Computed values

Sr$_2$NiMoO$_6$ (strontium nickel molybdate) (No. 87) | DFT-r2SCAN | formation energy: -2.53 eV/atom; vs expt.: formation enthalpy = -2418 kJ/mol (powder, 298.15 K, drop solution calorimetry)
cubic perovskite NbBaO$_3$ | DFT-r2SCAN | formation energy: -3.12 eV/atom
intermetallic OsGa$_3$ (No. 136) | DFT-r2SCAN | formation energy: -0.29 eV/atom; vs expt.: formation enthalpy = -110 kJ/mol, or -0.284 eV/atom (298 K, direct synthesis calorimetry)
HgAg$_2$SiTe$_2$Se$_2$ (No. 5) | r²SCANh | formation energy: -0.27 eV/atom
tetradymite-type Sb2Te2Se (R-3m) | optB88-vdW | formation energy: -0.18 eV/atom
lutetium yttrium nitride (LuY$_3$N$_4$) (No. 65) | DFT-r2SCAN | formation energy: -1.98 eV/atom
TiO$_2$ (titanium(IV) oxide) (No. 164) | DFT-r2SCAN | formation energy: -3.15 eV/atom; vs expt.: TiO2 (phase not stated): formation enthalpy = -944.7 kJ/mol (298 K)
AlS (aluminium monosulfide) (No. 160) | DFT-r2SCAN | formation energy: -1.02 eV/atom